Calculated properties

Cu2GaAlTe4 (I-4) | HSE | calculated minimum direct band gap: 1.71 eV; vs lab value: Cu2GaAlTe4 (alloy, I-42d): band gap = 1.45 eV (nanostructure)
perovskite calcium hafnium sulfide | HSE | calculated minimum direct band gap: 2.34 eV | calculated SOC-corrected band gap: 2.28 eV
AgCuHgSnSe4 (#82) | HSE | calculated minimum direct band gap: 0.27 eV | calculated SOC-corrected band gap: 0.18 eV
LiGaMo2O8 (#2) | HSE | calculated minimum direct band gap: 4.86 eV
Sb2SiO5 (#36) | HSE | calculated minimum direct band gap: 4.43 eV | calculated SOC-corrected band gap: 4.34 eV | mass per unit volume: 5.25 g/cc | energy above the lowest-energy combination of other phases: 79 meV per atom
CuGaTeS (#9) | HSE | calculated minimum direct band gap: 1.69 eV
Cu2HgSnTe3Se (#8) | HSE | calculated minimum direct band gap: 0.34 eV | calculated SOC-corrected band gap: 0.11 eV
Sm2O2Te (#139) | HSE (remark: 4f levels left out) | calculated minimum direct band gap: 2.96 eV | calculated SOC-corrected band gap: 2.01 eV